DFT results

LDA gives 2H-tungsten diselenide ((0001) biaxial strain, ε = -1.5%) a calculated E$_{gap}$ of 0.84 eV. Experiment gives unstrained WSe2 (layer-type, P63/mmc) a band gap of 1.2 eV.
HSE06@PBE predicts that ordered In$_{0.5}$Ga$_{0.5}$S$_{0.25}$Se$_{0.75}$ (P3m1) has a calculated E$_{gap}$ of 1.32 eV.
GLLB-SC predicts that Al3P2As (P3m1) has a calculated E$_{gap}$ of 2.40 eV.
B3LYP gives Al$_2$GaO$_6$Sc (R3) a calculated E$_{gap}$ of 6.70 eV.
PBE+D3(BJ) predicts that S$_4$SnV (P2/m) ((100) biaxial strain, ε = +0.75%) (remark: not the ground state) has a calculated E$_{gap}$ of 0.00 eV.
GW (G0W0@PBE) gives boron nitride (P-6m2) (external pressure of 1 GPa) a calculated E$_{gap}$ of 5.92 eV. Measurements on BN (P-6m2) at ambient pressure find an optical gap of 6.04 eV (deep-UV cryogenic micro-photoluminescence of the exciton).
r²SCAN gives Ca$_2$Cu (Pnma) (+3.6% strain applied along the [100] axis) a calculated E$_{gap}$ of 0.00 eV.
WC predicts that BrI$_2$K$_3$ (P-3m1) has a calculated E$_{gap}$ of 3.97 eV.
PBE+D3(BJ) gives cadmium chloride (R-3m) (strained +4.5% in shear between [0001] and [1-100]) a calculated E$_{gap}$ of 3.36 eV. Experiment gives unstrained CdCl2 (R-3m) a band gap of 6.4 eV (single crystal, near-normal-incidence reflectance).
HSEsol predicts that Ba$_2$O$_6$SnTi (Fm-3m) has a calculated E$_{gap}$ of 4.39 eV.
GLLB-SC predicts that Al$_2$GaP$_3$ (Cm) has a calculated E$_{gap}$ of 2.76 eV.
r²SCAN gives AlLiO$_6$Pb$_2$ (P4/mmm) a calculated E$_{gap}$ of 0.00 eV.
HSE06@PBE gives Cd$_5$MgS$_3$Se$_3$ (P3m1) a calculated E$_{gap}$ of 1.60 eV.
GW (G0W0@PBE) predicts that rutile TiO2 (P42/mnm) (-2% biaxial strain in the (001) plane) has a calculated E$_{gap}$ of 3.17 eV. In the lab, unstrained TiO2 (rutile, P42/mnm) shows a band gap of 3.0 eV (direct).
PW91 gives Al3Ni2 (R-3m) (+2% uniaxial strain along [0001]) a calculated E$_{gap}$ of 0.00 eV.
GW (G0W0@PBEsol) predicts that layered LiCoO2 (R-3m) has a calculated E$_{gap}$ of 1.75 eV.
GLLB-SC predicts that As$_2$Be$_2$Ca (P-3m1) (-1% strain applied along the [0001] axis) has a calculated E$_{gap}$ of 1.41 eV.
HSE06@PBE predicts that InBN2 (R3m) has a calculated E$_{gap}$ of 1.90 eV.
GW (G0W0@LDA) gives cubic germanium telluride a calculated E$_{gap}$ of 0.40 eV. Experimentally, GeTe (R3m) has an optical gap of 0.5 eV.
HSE06@PBE gives Ga$_2$InN$_3$ (P-3m1) (-1% strain applied along the [11-20] axis) a calculated E$_{gap}$ of 1.29 eV.
LDA gives ordered Nb$_{0.5}$Ta$_{0.5}$Al$_3$ (P4/mmm) (external pressure of 16 GPa) a calculated E$_{gap}$ of 0.00 eV.
HSE06@PBE predicts that silica (I4/mmm) has a calculated E$_{gap}$ of 7.06 eV. As measured, SiO2 (amorphous, fused silica) has a band gap of 9.0 eV (298 K).
GGA-PBE predicts that O$_6$Pb$_2$SnTi (Imm2) has a calculated E$_{gap}$ of 2.45 eV.
r²SCAN gives lithium bismuthate (R-3c) (constrained to the LiNbO$_3$ lattice) a calculated E$_{gap}$ of 1.61 eV. In experiments on unstrained LiBiO3 (Pccn), the optical gap is 1.8 eV (diffuse reflectance).